First-principles data

When cubic perovskite MgKH3 (-2.25% uniaxial strain along [111]) is calculated with DFT-PBEsol, the mean electron mass is 0.35 electron masses.

When lithium beryllium antimonide (LiBeSb) in P4/nmm, No. 129 is calculated with rSCAN (remark: doubtful), the mean electron mass is 0.60 electron masses.

When LaOF in R-3m (on the lattice of YOF) is calculated with DFT-PBEsol, the mean electron mass is 1.30 electron masses.

When hexagonal diamond Si in P63/mmc (at 2 GPa) is calculated with DFT-PBEsol (remark: doubtful: the gap is so narrow that the bands may be inverted), the mean electron mass is 0.26 electron masses. As measured, Si (phase not stated) at ambient pressure has an electron mass of 0.19 m_e (light electrons (smaller of two masses)).

When beta-Li3N is calculated with DFT-PBEsol, the mean electron mass is 0.33 electron masses.

We ran DFT-PBEsol on LiNCO in R3m and found that its mean electron mass is 0.69 electron masses.

When wurtzite ZnO (-2.25% biaxial strain in the (0001) plane, other dimensions held) is calculated with DFT-PBE, the mean electron mass is 0.15 electron masses. Measurements on unstrained ZnO (P63mc) find an electron mass of 0.28 m_e (density-of-states).

When B2NP in I-42d, No. 122 (+0.5% biaxial strain in the (110) plane) is calculated with GFN1-xTB (tight binding), the mean electron mass is 0.69 electron masses.

We ran PW91 on GaAl3N4 in P3m1 and found that its mean electron mass is 0.28 electron masses.

We ran DFT (LDA) on scheelite-type BaMoO4 in I41/a (at 3 GPa) (remark: doubtful) and found that its mean electron mass is 1.59 electron masses.

We ran GLLB-SC on sphalerite ZnSe (at 0.5 GPa) and found that its mean electron mass is 0.12 electron masses. Experiment gives ZnSe (F-43m) at ambient pressure an electron mass of 0.13 m_e.

When CdCN2 in R-3m, No. 166 is calculated with DFT-r2SCAN, the mean electron mass is 0.67 electron masses.

We ran DFT-PBE on K2PdC2 in P-3m1 (+0.5% uniaxial strain along [0001]) and found that its mean electron mass is 0.37 electron masses.

We ran DFT-PBEsol on indium gallium phosphide (InGa2P3) in I-4m2, No. 119 and found that its mean electron mass is 0.10 electron masses.

When antifluorite Na2Te is calculated with DFT-PBEsol, the mean electron mass is 0.21 electron masses.

When Al2PSb in P-4m2 is calculated with PBE+D3 (remark: doubtful), the mean electron mass is 0.21 electron masses.

When HfSiC2 in R3m (+1.2% biaxial strain in the (0001) plane) is calculated with DFT-PBEsol (remark: doubtful), the mean electron mass is 0.45 electron masses.

We ran DFT-PBEsol on wurtzite ZnS in P6_3mc, No. 186 and found that its mean electron mass is 0.17 electron masses. As measured, it has an electron mass of 0.28 m_e (experimental value quoted from Madelung's 1992 compilation).

We ran optB88-vdW on rock-salt MgS in Fm-3m, No. 225 and found that its mean electron mass is 0.34 electron masses.

We ran LAK on ScAlN2 in R3m (remark: doubtful: the k-points may have missed a band edge, or a crossing of bands) and found that its mean electron mass is 1.60 electron masses.

When zinc-blende BAs (+1.5% uniaxial strain along [111]) is calculated with PBE+D3(BJ), the mean electron mass is 0.30 electron masses.

We ran DFT-r2SCAN on thallium cadmium chloride (Tl2CdCl4) in I4/mmm, No. 139 (on the lattice of Cs2CdCl4) and found that its mean electron mass is 0.44 electron masses.

When potassium telluride (K2Te) in Fm-3m, No. 225 (-2% biaxial strain in the (001) plane) is calculated with DFT-r2SCAN, the mean electron mass is 0.31 electron masses.

We ran DFT-PBEsol on ordered ZnTe0.25Se0.75 in P-43m, No. 215 and found that its mean electron mass is 0.09 electron masses.